Li3Sb in Fm-3m by GGA-PBEsol => mh* (harmonic average over directions) 0.276 mₑ, arithmetic mean of the Voigt and Reuss shear moduli 27.91 GPa, E_VRH 65.75 GPa, elastic stiffness constant C11 48.91 GPa, elastic stiffness constant C12 26.57 GPa
HfPdSi in F-43m, #216 by GGA-PBEsol => mh* (harmonic average over directions) 0.533 mₑ, arithmetic mean of the Voigt and Reuss shear moduli 64.93 GPa, E_VRH 171.6 GPa, elastic stiffness constant C11 219.5 GPa, elastic stiffness constant C12 130.4 GPa
3C-SiC by WC => mh* (harmonic average over directions) 0.499 mₑ [measured: hole mass 0.45 m_e (3C)]
2H-AlN, +1% (0001) biaxial strain by r²SCAN+rVV10 => mh* (harmonic average over directions) 0.671 mₑ, elastic strain energy 3.031 meV per atom, direction-averaged in-plane stress σip (positive for tension) 4.754 GPa
Al3BN4 in Cm, #8 by GLLB-SC => mh* (harmonic average over directions) 0.829 mₑ
wurtzite ZnS in P63mc by LDA => mh* (harmonic average over directions) 0.432 mₑ [measured: hole mass 0.49 m_e (in the basal plane, top)]
zinc-blende GaP, +1% (001) biaxial strain by GGA-PBEsol => mh* (harmonic average over directions) 0.199 mₑ, arithmetic mean of the Voigt and Reuss shear moduli 52.52 GPa, E_VRH 129.6 GPa, elastic strain energy 1.653 meV per atom, Poisson's ratio νH in the Hill approximation 0.234 [measured: unstrained GaP (F-43m): hole mass 0.5 m_e (mean value), shear modulus 56.5 GPa, Young's modulus 142 GPa, Poisson's ratio 0.31 (single crystal)]
zinc-blende AlP in F-43m, #216, under 1.5 GPa pressure by LDA => mh* (harmonic average over directions) 0.350 mₑ
Na2BrCl in P4/mmm, #123 by LDA => mh* (harmonic average over directions) 1.029 mₑ
ScAlN2 in P4/mmm, #123, under uniaxial strain of +3.6% in the [110] direction by GGA-PBEsol => mh* (harmonic average over directions) 0.288 mₑ, arithmetic mean of the Voigt and Reuss shear moduli 166.9 GPa, E_VRH 394.4 GPa, elastic strain energy 12.42 meV per atom, axial stress under uniaxial loading (tensile positive) 10.65 GPa
rock-salt MgS in Fm-3m, #225, -1% (001) biaxial strain by MS2 => mh* (harmonic average over directions) 0.532 mₑ, elastic strain energy 2.235 meV per atom, direction-averaged in-plane stress σip (positive for tension) -1.879 GPa
CdZnS2 in P-4m2, #115 by rev-vdW-DF2 => mh* (harmonic average over directions) 0.301 mₑ